First-principles data

Formula	Symmetry	System	Functional	Remark	Result	expt.
tetragonal Pb4S3Se2Zn	I4mm	-	DFT-PBEsol	doubtful: the gap is so narrow that the bands may be inverted	average electron effective mass 0.22 m0	-
monoclinic PdPt2Sc2Zr	C2/c	(001) biaxial strain, ε = -1%	DFT-r2SCAN	-	cell length a 5.479 Å; cell parameter along the b axis 14.96 Å; lattice constant c 5.584 Å; density 10.12 g/cm3; average nearest-neighbour interatomic distance 2.717 Å; distance from zirconium to the closest atom in its first coordination shell 2.724 Å	-
orthorhombic InSiTe4TlZn	I222	+1.5% strain along the [100] axis, no transverse cell relaxation	DFT-HSE06	-	calculated lowest direct bandgap 0.664 eV; E(ε) − E(0) 1.301 meV per atom; uniaxial normal stress (compression negative) 0.885 GPa	-
trigonal O8SrV2Zr	P-3m1	-	DFT-HSE06	-	calculated lowest direct bandgap 4.651 eV	-
rhombohedral C3TaV5	R3	in the unit cell of TaNb5C3	DFT-PBEsol	-	density of states within about 0.2 eV of the Fermi energy 1.012 states/eV per atom	-
tetragonal P2PbSi	I-42d	-	SCAN+rVV10	-	ΔEf -0.02 eV per atom	-
orthorhombic Cu2Mg3NiY6	Cmmm	(010) biaxial strain, ε = -0.5%	DFT-PBEsol	without LO-TO splitting	highest phonon wavenumber at q = 0 (without LO–TO splitting) 224 1/cm	-
trigonal Au2LuMgZn2	P-3m1	-	DFT-PBEsol	-	C33 113.3 GPa; C44 28.54 GPa; direction-averaged ωp 6.324 eV; intraband plasma frequency ωp (E ∥ ab) 6.386 eV; Drude plasma energy ħω_p along the c axis 6.200 eV; bulk resistivity × MFP, directional mean 10.75 10⁻¹⁶ Ω m²	-
orthorhombic N2ScY	Pmmn	-	PET-OMat-S+D3(BJ) (machine-learned potential)	-	ΔEf -1.98 eV per atom	-
tetragonal Ca2CuNRh	P4/mmm	-	PET-OMat-S (machine-learned potential)	-	ΔEf -0.48 eV per atom	-
monoclinic selenium	P2_1	-	rVV10	-	cell length a 4.223 Å; cell parameter along the b axis 6.401 Å; lattice constant c 4.235 Å; density 4.583 g/cm3; average nearest-neighbour interatomic distance 2.423 Å; conventional-cell β 90.26 deg	Se (gray (metallic), hexagonal, P3121): density = 4.81 g/cm³ (293 K)
rhombohedral AgBiI6Li2	R3	-	DFT-PBEsol	without LO-TO splitting	highest phonon wavenumber at q = 0 (without LO–TO splitting) 220 1/cm	-
trigonal CsF6LiZn	P312	[11-20]–[1-100] shear strain: +4.5%	DFT-r2SCAN	-	calculated electronic band gap 0.00 eV	-
monoclinic Al4AsIn2P3Sb2	C2	-	PET-OMat-S+D3(BJ) (machine-learned potential)	without LO-TO splitting	highest phonon wavenumber at q = 0 (without LO–TO splitting) 402 1/cm	-
rhombohedral germanium monotelluride	-	at 1 GPa	TPSS	-	calculated electronic band gap 0.48 eV	GeTe (R3m) at ambient pressure: optical gap = 0.8 eV (crystalline, approximate absorption edge, probably Burstein-shifted above the true gap)
cubic chromium dioxide	Pa-3	-	DFT-r2SCAN	-	density 5.323 g/cm3; average nearest-neighbour interatomic distance 1.931 Å; cell length a 4.715 Å; mean bond length between the O site and its 4 nearest neighbours 2.050 Å	CrO2 (rutile, P42/mnm): density = 4.89 g/cm³ (X-ray density)
Na3LuO3	Pm-3m	-	DFT-r2SCAN	-	hole eff. mass (directional harmonic avg.) 0.726 m0	-
orthorhombic strontium peroxide	Cmcm	-	DD-RSH-CAM	-	calculated electronic band gap 7.23 eV	-
monoclinic MgSSeZn	Cc	-	PBEsol+D3	-	ΔEf -1.07 eV per atom	-
SnC	Cm	-	DFT-PBEsol	-	density 6.681 g/cm3; average nearest-neighbour interatomic distance 1.877 Å; mean bond length at the Sn site for 2-fold coordination 2.289 Å	-
rhombohedral calcium iodide	R-3m	-	PBEsol+D3(BJ)	-	mean atomic volume 36.8 Å³ per atom	-
MgSbS2I	C2/m	-	vdW-DF	-	mean atomic volume 27.9 Å³ per atom	-
C49 TiSi2	Cmcm	-1% biaxial strain in the (100) plane	DFT-r2SCAN	-	density of states within about 0.2 eV of the Fermi energy 0.248 states/eV per atom; E(ε) − E(0) 2.364 meV per atom; average in-plane stress (σxx + σyy)/2 (tensile > 0) -2.761 GPa	-
tetragonal AlNi2SbZr2	I-42d	-	DFT-PBEsol	-	bulk modulus 135 GPa	-
double perovskite Ba2O6SbY	Fm-3m	-	DFT-PBEsol	-	lowest optical-branch frequency at the BZ center (negative for an imaginary mode) -62.63 1/cm; average ε∞ 4.338; n_avg (long-wavelength limit, mean over directions) 2.083; extraordinary minus ordinary refractive index 0.000	-
orthorhombic ruthenium aluminide	Pmmn	-	MACE-MPA-0 (machine-learned potential)	-	mean atomic volume 14.2 Å³ per atom	RuAl (Pm-3m): volume = 13.39 Å³/atom (diffraction)
rhombohedral Ag3BiK3P	R3m	-	r2SCAN+D3(BJ)-ATM+SOC	-	ΔEf -0.35 eV per atom	-
MnFe3	Pm-3m	-	r2SCAN+rVV10	-	density of states within about 0.2 eV of the Fermi energy 0.619 states/eV per atom; Fermi-surface average of vF 4.228 10⁵ m/s; spin polarization near the Fermi level -52.80 %; maximum local spin moment 3.598 Bohr magnetons	-
orthorhombic Mo3Nb2Ti	Cmm2	+3.6% biaxial strain in (100), no Poisson relaxation	DFT-PBEsol	without LO-TO splitting	highest phonon wavenumber at q = 0 (without LO–TO splitting) 218 1/cm	-
orthorhombic Br5ClRb2V2	Amm2	-	HSE03	not the ground state	mean atomic volume 31.4 Å³ per atom	-
orthorhombic Ga2Mg2NP	Imma	-	DFT-r2SCAN	doubtful: the cell and its end members may not have kept one structure	energy relative to the composition-weighted average of MgGaN and MgGaP in their P4/nmm forms 122.2 meV per atom	-
tetragonal Rh5Zn	P4/mmm	(001) biaxial strain, ε = +0.8%	rVV10	-	calculated electronic band gap 0.00 eV	-